Q: What does GGA-PBE give for Hf2 K1 O6 Y1 [Fm-3m]?
A: The density is 6.910 g/cc, the avg. NN distance r_NN is 2.229 Å, the length of lattice vector a is 8.235 Å and the Y-site bond length averaged over the 12 nearest neighbours is 2.912 Å.

Task: estimate the PBE+D3(BJ) result for C3 Si1 [P-6m2].
Answer: length of lattice vector a 2.835 Å, cell parameter along the c axis 7.090 Å, density 2.157 g/cc and avg. NN distance r_NN 1.637 Å

Task: estimate the mBJ result for cristobalite-type BPO4 [I-4] (+0.8% biaxial strain in the (001) plane) (remark: doubtful).
Answer: hole effective mass (harmonic mean over directions) 5.046 m_0

Task: estimate the HSE06@PBE result for Ge3Si3N8 [Pm] (-0.5% biaxial strain in the (100) plane).
Answer: calculated bandgap 4.9 eV

Q: What does GGA-PBE give for Cd1 Cu1 S2 [R3m]?
A: The cell volume per atom is 22 Å³/atom.

Task: estimate the GGA-PBE result for WMoSe3Te [P3m1] (remark: doubtful: it includes the strain energy of another functional's geometry).
Answer: ΔH_f -0.4 eV atom⁻¹

Task: estimate the WC result for Rb2CaH4 [I4/mmm] (-2% biaxial strain in the (110) plane).
Answer: hole effective mass (harmonic mean over directions) 1.276 m_0, strain energy 2.252 meV atom⁻¹ and mean in-plane normal stress in the tension-positive convention -0.912 GPa

Task: estimate the SCAN result for Mo1 O9 Re2 [P4/mmm].
Answer: average DOS within approximately ±0.4 eV of the Fermi level 0.165 states/eV per atom

Q: What does GGA-PBEsol give for AlBP2 [P-4m2]?
A: The calculated bandgap is 0.5 eV.

Q: What does r²SCAN give for Ba2 Ga1 O6 Ta1 [P4/mmm] ((100) biaxial strain, ε_∥ = +2.4%, ε_⊥ = 0) (remark: without LO-TO splitting)?
A: The maximum zone-center phonon frequency (no LO-TO splitting) is 666 cm-1.

Q: What does PBE+U give for Cd1 F6 Fe1 K2 [P4/mmm]?
A: The magnetic moment per atom is 0.0 μB per atom.

Task: estimate the GGA-PBE result for HfTiO4 [P-4m2] (remark: doubtful: it includes the strain energy of another functional's geometry).
Answer: ΔH_f -3.1 eV atom⁻¹
Measurements on HfTiO4 (orthorhombic alpha-PbO2 type, disordered, Pbcn) find a formation enthalpy of -2034 kJ/mol (powder, 298 K, oxide-melt solution calorimetry with tabulated oxide enthalpies).

Q: What does PET-OMat-S (machine-learned potential) give for AgFeGa4Se8 [C2] (remark: without LO-TO splitting)?
A: The maximum zone-center phonon frequency (no LO-TO splitting) is 257 cm-1.

Q: What does r2SCAN+D3(BJ) give for SrCa2F6 [I4/mmm] (-1% biaxial strain in the (001) plane)?
A: The hole effective mass (harmonic mean over directions) is 2.083 m_0, the strain energy is 1.544 meV atom⁻¹ and the mean in-plane normal stress in the tension-positive convention is -1.773 GPa.

Task: estimate the HSEsol result for HfZrGe2O8 [C2/m] (on the lattice of HfZrTi2O8).
Answer: calculated direct gap E_g,dir 2.771 eV

Q: What does GFN1-xTB (tight binding) give for zinc-blende carborundum (-3% equibiaxial strain in (110))?
A: The cell volume per atom is 11 Å³/atom.
In the lab, unstrained SiC (F-43m) shows a volume of 10.35 Å³/atom (diffraction).

Task: estimate the r²SCAN result for La2 O2 Sb1 [I4/mmm].
Answer: average DOS within approximately ±0.2 eV of the Fermi level 0.168 states/eV per atom

Task: estimate the PBE0@PBE result for w-aluminium nitride (+2.4% equibiaxial strain in (11-20)).
Answer: calculated direct gap E_g,dir 5.870 eV
In experiments on unstrained AlN (2H, P63mc), the band gap is 6.2 eV (direct).

Q: What does EAM (force field) give for dhcp aluminium (sheared by +2.25% between the [1-100] and [11-20] axes) (remark: without LO-TO splitting)?
A: The maximum zone-center phonon frequency (no LO-TO splitting) is 302 cm-1.

Q: What does GGA-PBE give for a two-dimensional crystal of Ga1 In2 Sb3 Te9 (remark: doubtful)?
A: The EA is 4.6 eV.

Q: What does GGA-PBE give for ordered Ge0.5Si0.5O2 [Cmmm] (sheared by +3% between the [001] and [010] axes)?
A: The avg. NN distance r_NN is 1.813 Å, the shortest O–neighbor distance in the first coordination shell is 1.788 Å and the maximum distance from O to its first-shell neighbors is 1.955 Å.

Q: What does GGA-PBE give for TaAl [P4/mmm] (+2% uniaxial strain along [001], other dimensions held)?
A: The strain energy is 4.758 meV atom⁻¹ and the longitudinal stress in uniaxial tension (+) or compression (−) is 4.556 GPa.

Q: What does SevenNet-0 (machine-learned potential) give for Cs2CaV4O12 [P4/mmm]?
A: The Voigt–Reuss–Hill shear modulus is 15.08 GPa, the aggregate Young's modulus Y (VRH) is 40.60 GPa, the c11 is 88.59 GPa, the c12 is 24.59 GPa, the c13 is 25.23 GPa and the c33 is 70.81 GPa.

Task: estimate the Tersoff (force field) result for ordered Ge0.25Si0.75 [Pmc2_1] (sheared by +4.5% between the [001] and [100] axes).
Answer: lowest zone-centre optic mode frequency (negative when imaginary) 119.8 cm-1

Task: estimate the rev-vdW-DF2 result for Ge2 Sc2 Te5 [P-3m1] (P = 2 GPa).
Answer: cell volume per atom 27 Å³/atom

Task: estimate the r²SCAN result for Al1 N2 W1 [P3m1] ((0001) biaxial strain, ε_∥ = +2.4%, ε_⊥ = 0).
Answer: avg. NN distance r_NN 1.923 Å, shortest Al–neighbor distance in the first coordination shell 1.869 Å and maximum distance from Al to its first-shell neighbors 1.898 Å

Q: What does LDA give for Ba2FeNbO6 [P4/mmm] (at 7.5 GPa)?
A: The average DOS within approximately ±0.2 eV of the Fermi level is 0.272 states/eV per atom, the spin polarization near E_F is -36.10 % and the maximum atom-resolved spin moment is 3.120 μ_B.

Q: What does r²SCAN give for ScRuZn2 [Fm-3m]?
A: The cell volume per atom is 15 Å³/atom.

Q: What does LDA give for NiF2 (nickelous fluoride) [R-3m] (P = 3 GPa)?
A: The cell volume per atom is 10 Å³/atom.
As measured, NiF2 (P42/mnm) at ambient pressure has a volume of 11.11 Å³/atom (diffraction).

Q: What does optB88-vdW give for SnMoSe4 [P-6m2]?
A: The ΔH_f is -0.3 eV atom⁻¹.

Task: estimate the SevenNet-0 (machine-learned potential) result for GaAlN2 [R3m] (R3m order with 25% unlike pairs).
Answer: ΔH_f -1.0 eV atom⁻¹

Q: What does GGA-PBE give for B1 indium mononitride (with the lattice vectors of HfN) (remark: without LO-TO splitting)?
A: The maximum zone-center phonon frequency (no LO-TO splitting) is 348 cm-1.
Experimentally, InN (F-43m) has a highest zone-centre phonon of 457 cm⁻¹ (film, Raman scattering).